PET-MAD-S 1.6 (machine-learned potential) predicts that an isolated sheet of HfSTe (+0.5% in-plane biaxial strain) has a lowest zone-centre optic mode frequency (negative when imaginary) of 95.69 cm^-1.

DFT (LDA) predicts that Ti3Si5C8 [P-4] has an orientationally averaged effective hole mass (harmonic average) of 1.367 m0.

MACE-MPA-0 (machine-learned potential) gives ErNbO4 [I-4m2] a ΔH_f of -3.22 eV/atom.

As measured, HfO2 (monoclinic, P21/c) has a formation enthalpy of -1144.7 kJ/mol (298 K). DFT-PBE predicts that cubic HfO2 [Fm-3m] (remark: doubtful) has a ΔH_f of -3.39 eV/atom.

GLLB-SC predicts that Al2Se3 [R3] has a m_e* of 0.22 m0.

DFT-PBEsol gives TaHfSi2 [Pmmn] (lattice fixed to that of ZrHfSi2) an average nearest-neighbor distance ⟨d_NN⟩ of 2.699 Å and an average nearest-neighbor distance at the 12-coordinate Ta site of 2.942 Å.

In the lab, LiI (Fm-3m) shows a highest zone-centre phonon of 144 cm⁻¹ (film, far-infrared transmission). DFT-PBE gives wurtzite LiI (+2.4% (0001) biaxial strain, out-of-plane dimension fixed) (remark: without LO-TO splitting) a highest phonon wavenumber at q = 0 (without LO–TO splitting) of 274 cm^-1.

DFT-PBEsol gives Sc2InGaN4 [P21/m] (-1.6% biaxial strain in the (001) plane) a theoretical band gap of 1.29 eV.

DFT-PBEsol gives an isolated sheet of Bi2Te3 (-0.5% in-plane biaxial strain) an EA of 4.38 eV.

rev-vdW-DF2 gives ordered MoS0.5Te1.5 [P3m1] a theoretical min. direct gap of 0.566 eV.

DFT-PBE gives an isolated sheet of ordered WS1.5Se0.5 (+2% in-plane biaxial strain) (remark: doubtful) an IP of 5.68 eV.

r2SCAN+D3(BJ) gives Ga2AlSbAs2 [P3m1] an average volume per atom of 24.6 Å³ per atom.

DFT-PBE predicts that CaZn2N2 [P-3m1] (on the lattice of SrZn2N2) (remark: doubtful: the gap is so narrow that the bands may be inverted) has a m_e* of 0.05 m0.

DFT-PBEsol predicts that an isolated sheet of ZrSe2 has a lattice constant a of 3.738 Å, an average nearest-neighbor distance ⟨d_NN⟩ of 2.674 Å, a z_max − z_min of the atomic positions of 3.158 Å, a smallest first-neighbour distance of zirconium of 2.674 Å and a maximum first-shell Zr–neighbour separation r_max of 2.674 Å.

MACE-MPA-0 (machine-learned potential) gives ordered In0.75Ga0.25P [Pmm2] a ΔH_f of -0.27 eV/atom.

r2SCAN+rVV10 predicts that ordered Mo0.25W0.75S2 [Imm2] (remark: doubtful) has a m_e* of 0.58 m0.

LAK gives KLaHf2O6 [I-42m] a ΔH_f of -3.67 eV/atom.

DFT-PBE gives ordered Sn0.5Ge0.5 [F-43m] (external pressure of 4.5 GPa) an average volume per atom of 27.6 Å³ per atom.

Measurements on ZnSe (F-43m) find a highest zone-centre phonon of 205 cm⁻¹ (zinc blende, powder, 300 K, Raman scattering). SevenNet-l3i5 (machine-learned potential) gives zinc-blende ZnSe [F-43m] (remark: without LO-TO splitting) a highest phonon wavenumber at q = 0 (without LO–TO splitting) of 186 cm^-1.

PET-OMAD-S+D3(BJ) (machine-learned potential) predicts that ordered Cd0.25Zn0.75O [Cm] (under uniaxial strain of +1% in the [100] direction) has an average volume per atom of 12.6 Å³ per atom.

MACE-MPA-0 (machine-learned potential) gives NbAlN2 [P-3m1] ((0001) biaxial strain, ε = -2.4%) a strain energy of 24.31 meV per atom and a direction-averaged in-plane stress σ_ip (positive for tension) of -17.36 GPa.

DFT-PBE predicts that Be2NiZnAl2 [Pm] (external pressure of 4 GPa) has a lattice constant a of 5.507 Å, a b lattice parameter of 4.805 Å, a unit-cell parameter c of 6.333 Å, a density ρ of 4.254 g/cm3, an average nearest-neighbor distance ⟨d_NN⟩ of 2.258 Å and a smallest first-neighbour distance of nickel of 2.243 Å.

rev-vdW-DF2 gives PdReTe4 [P-3m1] (external pressure of 3 GPa) a DOS near E_F (about ±0.2 eV) of 0.888 states/eV per atom.

DFT-PBEsol gives ordered Ta0.5Nb0.5C [P-6m2] a DOS near E_F (about ±0.2 eV) of 0.441 states/eV per atom, an average band velocity magnitude at E_F of 6.032 10⁵ m/s, a polarization-averaged intraband plasma energy of 6.362 eV, a free-carrier plasma energy in the ab plane of 5.577 eV, a Drude plasma frequency for light polarized along c of 7.695 eV and a (ρλ)_avg over directions of 8.514 10⁻¹⁶ Ω m².

DFT-PBEsol gives Cd3SeTe2 [P3m1] a ΔH_f of -0.43 eV/atom.

r2SCAN0 gives Li4PCl [R-3m] ((0001) biaxial strain, ε = +1%) a theoretical band gap of 2.40 eV.

MACE-MPA-0 (machine-learned potential) predicts that As2OTe2 [P4/nmm] has a ΔH_f of -0.15 eV/atom.

In experiments on ZnSiO3 (clinopyroxene P21/c), the bulk modulus is 68 GPa (high-pressure phase). MACE-MPA-0 (machine-learned potential) gives ZnSiO3 [Cm] an incompressibility of 97 GPa.

DFT-r2SCAN gives AlNbRu6 [P4/mmm] (+3.6% biaxial strain in the (001) plane) a theoretical band gap of 0.00 eV.

PW91 gives Tl3SbTe3 [R3m] (shear strain of +3% between the [1-100] and [0001] directions) a m_e* of 0.19 m0.

PBEsol+D3(BJ) predicts that ordered Sn0.75Si0.25 [P-4m2] (under uniaxial strain of -0.8% in the [110] direction) has a strain energy of 0.279 meV per atom and a uniaxial normal stress (compression negative) of -0.396 GPa.

MACE-MPA-0 (machine-learned potential) gives MnHg2Pb2 [Fmmm] an incompressibility of 34 GPa.